DFT results

PdPt2Te3Se3 (R3) by optB88-vdW → calculated bandgap 0.0 eV
Au3Zn (P-6m2, hexagonal) by HSE06 → calculated bandgap 0.0 eV
Sc3Co2Ga (P4/mmm, tetragonal), uniaxial [001] strain of -3.6% by LDA → electronic density of states near the Fermi level (within about 0.2 eV) 0.628 states/eV per atom, spin polarisation of the electronic states near the Fermi level 5.82 %, maximum spin magnetic moment on a single atom 0.353 μ_B
Hf2CAl (R3m) by LDA → E_form -0.7 eV per atom
PtIr2Cu3 (P-6m2, hexagonal), +0.75% (0001) biaxial strain by MACE-MPA-0 (machine-learned potential) → elastic strain energy 2.189 meV per atom, average in-plane stress (σxx + σyy)/2 (tensile > 0) 3.384 GPa
Ga2Al2In3P7 (Imm2, orthorhombic) by PBEsol → E_form -0.4 eV per atom
Li2BaCaP2 (P-3m1, trigonal) by HSE06 → calculated bandgap 1.4 eV
Zn2MgAl2 (I4/mmm, tetragonal) by HSE06 (remark: without LO-TO splitting) → top zone-centre optical mode 320 cm^-1
Nb4B2SnTe (P-6m2), +2.4% uniaxial strain along [11-20], other dimensions held by MACE-MPA-0 (machine-learned potential) (remark: without LO-TO splitting) → top zone-centre optical mode 459 cm^-1
δ-AuSn (P63/mmc) by AM05 → cell volume per atom 22 Å^3/atom [measured: volume 22.35 Å³/atom (diffraction)]
ZrSnBr8 (P2, monoclinic) by rVV10 → cell volume per atom 32 Å^3/atom
KFePb2O6 (R3, rhombohedral) by MACE-MPA-0 (machine-learned potential) (remark: not the ground state; doubtful: it relaxed to a cell whose proportions differ from the given one's by over 8%) → lowest q = 0 optical phonon frequency ν_opt (minus sign if imaginary) 87.40 cm^-1
AgAlTe2O8 (C2/m, monoclinic) by r2SCAN → cell volume per atom 14 Å^3/atom
spinel zinc gallate (Fd-3m, cubic), uniaxial [110] strain of -1.5% by GFN1-xTB (tight binding) → lowest q = 0 optical phonon frequency ν_opt (minus sign if imaginary) 63.80 cm^-1
CaAlLaGa (F-43m) by PBEsol+D3 → electronic density of states near the Fermi level (within about 0.2 eV) 0.759 states/eV per atom, mean magnitude of the group velocity on the Fermi surface 4.461 10⁵ m/s
Ti2Ru3AgAl2 (I-4m2, tetragonal) by r2SCAN+SOC → electronic density of states near the Fermi level (within about 0.2 eV) 0.373 states/eV per atom
hcp silver (P6_3/mmc, hexagonal), -1% (11-20) biaxial strain by GFN1-xTB (tight binding) → elastic strain energy 1.651 meV per atom, average in-plane stress (σxx + σyy)/2 (tensile > 0) -1.288 GPa
CaCdOS (P6_3mc, hexagonal), in the CaCdOSe lattice by HSE06 → lowest q = 0 optical phonon frequency ν_opt (minus sign if imaginary) 44.74 cm^-1
TaNb2Cr2Mo (Cmmm, orthorhombic) by TM → cell volume per atom 15 Å^3/atom
CdAg2VS4 (I-4, tetragonal) by PBEsol → E_form -0.4 eV per atom
Ti3Se2Te4 (P-3m1, trigonal) by HSE06+D3(BJ) → electronic density of states near the Fermi level (within about 0.2 eV) 0.299 states/eV per atom
Sr2NBr (strontium nitride bromide) (R3m, rhombohedral) by GLLB-SC → effective mass of electrons 0.31 mₑ
K4Na2PAs (P-6m2, hexagonal) by HISS → calculated bandgap 1.1 eV
In2Ga3N5 (I-4m2) by optB88-vdW → effective mass of electrons 0.07 mₑ